Calculated properties

compound; space group; experiment; method; calculated direct band gap [eV]; calculated Eg^SOC [eV]; theoretical density [g cm⁻³]; decomposition energy (negative if stable) [meV per atom]
cubic strontium titanate; Pm-3m; smallest direct gap = 3.75 eV (perovskite, ellipsometry), band gap = 3.2 eV (cubic perovskite), density = 5.13 g/cm³ (specific gravity); DFT-HSE06; 3.73; 3.34; 5.16; -35